Computed values

crystal & space group & case & method & result & experiment \\
\hline
Sc2CO & R-3m & - & r2SCAN & heat of formation -2.13 eV/atom & - \\
Al2O3 & Pna21 & - & HSE06 & calculated electronic band gap 7.00 eV & Al2O3 (R-3c): band gap 8.8 eV \\
NaCl-type scandium phosphide & - & - & r2SCAN+rVV10 & heat of formation -1.71 eV/atom & formation enthalpy -343 kJ/mol, or -1.78 eV/atom (298 K, Knudsen effusion at 1767-2209 K) \\
cuprous ferrite & I4_1cd, #110 & - & r2SCAN+U & energy gain of noncollinear order over the lowest collinear state 0.0 meV per magnetic atom; frozen-geometry noncollinear (NCL) energy gain 0.0 meV per magnetic atom; stabilisation energy of non-coplanar magnetic order with respect to the lowest-energy planar or collinear order 0.0 meV per magnetic atom; energy gain of the lowest magnetic state found (collinear or noncollinear) over the trial's own order 0.0 meV per magnetic atom; net magnetisation per magnetic atom with non-collinear spins allowed 0.00 Bohr magnetons; net magnetization after relaxing the spin orientations 0.00 T & - \\
CuMgNiCoSe4 & P2_1/m, #11 & - & r2SCAN+rVV10 & magnetic moment 0.00 μB per atom & - \\
Th2TeS & P6_3/mmc, #194 & - & r2SCAN+rVV10 & shear modulus 31.9 GPa; Young's modulus 86.1 GPa & - \\
Zr2TaFe6 & P-3m1, #164 & - & PBEsol & highest magnetic moment on any atom 1.66 Bohr magnetons; J_s 0.82 T; abs((N_↑ − N_↓)/(N_↑ + N_↓)) at E_F 32 %; energy change from FM to the most stable non-FM ordering 7 meV per magnetic atom & - \\
YScAl2O6 & Pmc21 & - & DD-RSH-CAM with spin-orbit coupling & calculated electronic band gap 8.04 eV & - \\
Rb3S2F & P63/m & - & r2SCAN+rVV10 & shear modulus 9 GPa; Young's modulus 23 GPa & - \\
FeAl2Ge & P42/mnm & double counting: fixed, kelvin: 600 & PBEsol+DMFT at 600 K with a fixed double counting, paramagnetic & energy gap from paramagnetic DMFT 0.0 eV; DMFT mass renormalization 1.30; DMFT Sommerfeld coefficient C_el/T per formula unit 8.4 mJ/(mol K²); max. long-lived local moment m_z (DMFT, PM phase) 0.30 Bohr magnetons; largest unscreened (instantaneous) local moment along one axis within DMFT 1.63 Bohr magnetons & - \\
Ni2MoO5 & I4_1/amd, #141 & - & r2SCAN+U & calculated electronic band gap 1.39 eV & - \\
Bi2ZrO5 & P42/n & - & r2SCAN+rVV10 & heat of formation -2.22 eV/atom & - \\